Computed values

CuPt-ordered Ga2PAs, +1.5% uniaxial strain along [11-20] / PBEsol+D3(BJ) / cell volume per atom: 21 Å³/atom
rubidium bromide (RbBr) [Fm-3m], on the lattice of KBr / GGA-PBE / effective mass of electrons: 0.36 m0
zinc chloride (ZnCl2) [Pna2_1] / PBE+D3(BJ) (remark: without LO-TO splitting) / maximum zone-center phonon frequency (no LO-TO splitting): 304 cm-1
low quartz (silica), -1% uniaxial strain along [0001] / WC / calculated smallest valence-to-conduction band gap at the same k-point: 6.016 eV [lab value: unstrained SiO2 (P42/mnm): optical gap 8.75 eV (single crystal, 290 K, optical absorption threshold)]
DyFe4Ni5Au2 [P4/mbm] / GGA-PBE / length of lattice vector a: 8.145 angstrom / c-axis lattice parameter: 4.939 angstrom
Cu2PbPAs [P4mm] / PET-OMat-S (machine-learned potential) (remark: without LO-TO splitting) / maximum zone-center phonon frequency (no LO-TO splitting): 237 cm-1
w-BN [P63mc], +0.5% uniaxial strain along [0001] / HSE06@PBE / calculated smallest valence-to-conduction band gap at the same k-point: 9.982 eV [lab value: BN (hexagonal layered, P63/mmc): smallest direct gap 6.36 eV (film, 300 K, photocurrent excitation spectroscopy)]
rubidium aluminate (RbAlO2) [Fd-3m], +2.4% biaxial strain in the (001) plane / GGA-PBEsol / strain energy: 4.666 meV/atom / half-trace of the in-plane stress tensor (compression negative): 2.006 GPa
KLaTi2O6 [P4/mmm], +1.2% shear strain between [100] and [001] / TPSS (remark: doubtful) / effective mass of electrons: 0.61 m0
indium niobate (InNbO4) [Pnna], on the lattice of BiNbO4 / GGA-PBE / avg. NN distance rNN: 1.941 angstrom / ⟨dNN⟩ (In site, 4-fold coordination): 2.129 angstrom
BaSrHf2O6 [Imm2], at 20 GPa / r²SCAN / cell volume per atom: 13 Å³/atom
rock-salt zinc oxide / GGA-PBE (remark: doubtful: it includes the strain energy of another functional's geometry) / heat of formation: -1.3 eV/atom [lab value: ZnO (hexagonal, P63mc): formation enthalpy -348 kJ/mol (293 K)]
GaTlSe2 [R-3m] / PET-OMat-S (machine-learned potential) / lowest ω_opt(Γ) (< 0 if imaginary): 40.40 cm-1
HgZnS2 [R3m], at 4 GPa / HSE06@PBE / calculated smallest valence-to-conduction band gap at the same k-point: 1.423 eV
SiV2MoO10, sheet, +3% uniaxial strain in its plane, at right angles to a shortest lattice vector, other dimensions held / DFT-LDA / electron affinity (EA): 6.6 eV
KBaI3 [P4/mbm] / PW91 / calculated smallest valence-to-conduction band gap at the same k-point: 3.478 eV
In5GaP2Sb4 [Cm], -1% biaxial strain in the (001) plane / GGA-PBE / strain energy: 1.874 meV/atom / half-trace of the in-plane stress tensor (compression negative): -0.928 GPa
PbSiGe [Cm] / r2SCAN+SOC / mean density of states in a window of roughly ±0.2 eV centred on EF: 0.089 states/eV per atom
Al4As3Sb [R3m], +3.6% biaxial strain in the (10-10) plane, other dimensions held / GGA-PBE / direction-averaged hole mass mh (harmonic mean): 0.217 m0
CdPbTe2 [R3m] / RPBE / calculated smallest valence-to-conduction band gap at the same k-point: 1.502 eV
InAlO3 [R3] / GGA-PBEsol / effective mass of electrons: 0.28 m0
WS2 [P63/mmc], +3.6% biaxial strain in the (0001) plane, other dimensions held / PBE+D3(BJ) / lowest ω_opt(Γ) (< 0 if imaginary): 23.86 cm-1 / average high-frequency dielectric constant: 11.95 [lab value: unstrained WS2 (3R, R3m): electronic permittivity 6.8 (along c, from reflectance at 0.83 um, at liquid-nitrogen temperature)]
CuBiH4 [Cmmm], at 8 GPa / rev-vdW-DF2 / cell volume per atom: 10 Å³/atom
LaPdSb2 [P4/nmm], on the lattice of LaAgSb2 / r²SCAN / mean density of states in a window of roughly ±0.2 eV centred on EF: 0.758 states/eV per atom